Simulation summary

1. cubic TiWCo₄ (space group No. 216): EAM (force field) V/N 12.9 Å3/atom
2. monoclinic ScGa₂Y₃N₆ (space group No. 12): DFT-LDA V/N 11.8 Å3/atom
3. tetragonal ordered BaHf₀.₅Zr₀.₅O₃ (space group No. 123): SevenNet-0 (machine-learned potential) V/N 15.1 Å3/atom
4. w-BN (space group No. 186): DFT-LDA V/N 5.8 Å3/atom [measured: BN (F-43m): volume 5.91 Å³/atom (diffraction)]
5. orthorhombic MnFePd₃Ni₃ (space group No. 38), biaxial ε∥ = +1.5%, (001) plane: PET-OMat-S (machine-learned potential) V/N 13.2 Å3/atom
6. wurtzite-derived beta-CuGaO₂: GGA-PBEsol V/N 11.7 Å3/atom [measured: volume 11.90 Å³/atom (293 K, diffraction)]
7. trigonal MgCd₂Te₃ (space group No. 156): MACE-MPA-0 (machine-learned potential) V/N 36.1 Å3/atom
8. orthorhombic YFe₄Co₂Sn₆ (space group No. 71): GGA-PBE V/N 17.3 Å3/atom
9. orthorhombic Sn₅C₃ (space group No. 25): GGA-PBE V/N 20.7 Å3/atom
10. ZrPt3Si4 (space group Pm): SevenNet-l3i5 (machine-learned potential) V/N 16.4 Å3/atom
11. L11 NiCu (space group No. 166): r2SCAN meta-GGA V/N 10.8 Å3/atom
12. B4N2AsP (space group P1), -1% uniaxial strain along [001]: GFN1-xTB (tight binding) V/N 10.2 Å3/atom
13. Si6Ge3CSn2 (space group Cm): PET-MAD-S 1.6 (machine-learned potential) V/N 21.0 Å3/atom
14. cubic MnFCl (space group No. 216): PBE+U (remark: not the ground state) V/N 16.9 Å3/atom
15. InAlPAs (space group R3m), -1% biaxial strain in the (10-10) plane: GFN1-xTB (tight binding) V/N 23.2 Å3/atom
16. rutile GeO₂ (space group No. 136), biaxial ε∥ = -2%, (001) plane: revTPSS V/N 9.1 Å3/atom [measured: unstrained GeO2 (P42/mnm): volume 9.23 Å³/atom (diffraction)]
17. rhombohedral Al4C3 (space group R-3m): GGA-PBEsol V/N 11.5 Å3/atom [measured: volume 11.42 Å³/atom (diffraction)]
18. tetragonal ordered Sr₀.₅Ca₀.₅AlO₃ (space group No. 123), pressure: 6 GPa: GGA-PBE V/N 10.5 Å3/atom
19. trigonal ordered HfS₀.₅Se₁.₅ (space group No. 164), biaxial ε∥ = +2%, (0001) plane: CHGNet 0.3.0+D3(BJ) (machine-learned potential) V/N 23.6 Å3/atom
20. hexagonal Ti₃Bi (space group No. 194): r2SCAN meta-GGA V/N 18.5 Å3/atom
21. Ta3AlC2 (space group P63/mmc): GGA-PBE V/N 13.4 Å3/atom [measured: volume 13.18 Å³/atom (293 K, diffraction)]
22. ScInN2 (space group P4/mmm), -1% uniaxial strain along [001]: PET-MAD-S 1.6 (machine-learned potential) V/N 11.9 Å3/atom
23. trigonal ordered Al₀.₅Ga₀.₅N (space group No. 156): PET-MAD-S 1.6 (machine-learned potential) V/N 10.9 Å3/atom
24. GaAlAsSb (space group P3m1): GGA-PBEsol V/N 25.8 Å3/atom
25. rhombohedral BaPbTi₂O₆ (space group No. 160): SevenNet-l3i5+D3(BJ) (machine-learned potential) V/N 12.8 Å3/atom
26. GaBAsSb (space group Pmm2): PET-MAD-S 1.6 (machine-learned potential) V/N 20.4 Å3/atom
27. rhombohedral CdMn₃Te₄ (space group No. 160), biaxial ε∥ = +2.4%, (0001) plane: GGA-PBE V/N 34.2 Å3/atom
28. orthorhombic ordered TiGe₀.₅Si₁.₅ (space group No. 21): r2SCAN meta-GGA V/N 14.4 Å3/atom
29. hexagonal Ta₂NbN₃ (space group No. 189): PET-MAD-S 1.6 (machine-learned potential) V/N 11.4 Å3/atom
30. Cd4ZnS3Se2 (space group R3m), +1.6% biaxial strain in the (0001) plane: r2SCAN meta-GGA V/N 26.1 Å3/atom
31. monoclinic Ru₃Cu₄Al₃ (space group No. 6), pressure: 10 GPa: r2SCAN meta-GGA V/N 12.2 Å3/atom
32. orthorhombic Ge₂N₂O (space group No. 36), biaxial ε∥ = +0.5%, (001) plane: PET-MAD-S 1.6 (machine-learned potential) V/N 13.9 Å3/atom [measured: unstrained Ge2N2O (Cmc21): volume 13.68 Å³/atom (diffraction)]